DFT results

r2SCAN run on tetragonal TiIn₂C [P4/nmm, no. 129] finished: atomic volume = 18.5 Å3/atom
HSE06 run on trigonal Nd₂NiHfAs₂F₄ [P3m1, no. 156] finished: atomic volume = 16.0 Å3/atom
r2SCAN run on monoclinic Zn₂Al₂O₅ [C2/m, no. 12] finished: atomic volume = 9.8 Å3/atom
r2SCAN run on hexagonal Co₃Ga [P6₃/mmc, no. 194] finished: atomic volume = 11.4 Å3/atom
r2SCAN run on monoclinic Ga₂B₃ [C2/m, no. 12] finished: atomic volume = 11.8 Å3/atom
r2SCAN run on Ni3AlSi2 [P6/mmm] finished: atomic volume = 12.8 Å3/atom
r2SCAN run on monoclinic In₃O₄ [Cc, no. 9], spin-restricted finished: atomic volume = 13.8 Å3/atom
r2SCAN run on orthorhombic FeNiGe [Pnma, no. 62], spin-restricted finished: atomic volume = 11.4 Å3/atom
r2SCAN run on monoclinic Na₂BeO₂ [C2/m, no. 12] finished: atomic volume = 13.2 Å3/atom; vs experiment: Na2BeO2 (P21): volume = 11.89 Å³/atom (diffraction)
r2SCAN run on NaAgFe2S4 [P21] finished: atomic volume = 23.2 Å3/atom
r2SCAN run on Ca3AsP [Pnma] finished: atomic volume = 26.1 Å3/atom
r2SCAN+U run on Ni2CoO3 [P63/mmc] finished: atomic volume = 9.3 Å3/atom
r2SCAN run on rhombohedral Li₄Si₃(BF₄)₄F₁₂ [R3, no. 146] finished: atomic volume = 14.8 Å3/atom
r2SCAN run on triclinic Sc₂ZrTaN₅ [P1̄, no. 2] finished: atomic volume = 12.5 Å3/atom
r2SCAN+U run on V2MoO5 [Cc] finished: atomic volume = 11.0 Å3/atom
r2SCAN run on orthorhombic ZnRh₂O₅ [Pmn2₁, no. 31] finished: atomic volume = 10.7 Å3/atom
r2SCAN+rVV10 run on orthorhombic ZrSbAs [Pnma, no. 62] finished: atomic volume = 21.4 Å3/atom
r2SCAN run on monoclinic PrScSiO₅ [C2/c, no. 15] finished: atomic volume = 13.2 Å3/atom
r2SCAN+rVV10 run on orthorhombic CsNdHgPo₃ [Cmcm, no. 63] finished: atomic volume = 39.8 Å3/atom
r2SCAN run on monoclinic NiTi₆N₇ [P2₁/m, no. 11] finished: atomic volume = 10.0 Å3/atom
r2SCAN+U run on LiCo(CO3)2 [R-3] finished: atomic volume = 8.5 Å3/atom
r2SCAN run on tetragonal Ti₅Mn₃C [P4/mmm, no. 123] finished: atomic volume = 13.5 Å3/atom
r2SCAN run on trigonal Y₂C [P3̄m1, no. 164] finished: atomic volume = 23.5 Å3/atom; vs experiment: Y2C (R-3m): volume = 22.71 Å³/atom (diffraction)
r2SCAN+rVV10 run on monoclinic HoGaBr₆ [P2/c, no. 13], spin-restricted finished: atomic volume = 32.5 Å3/atom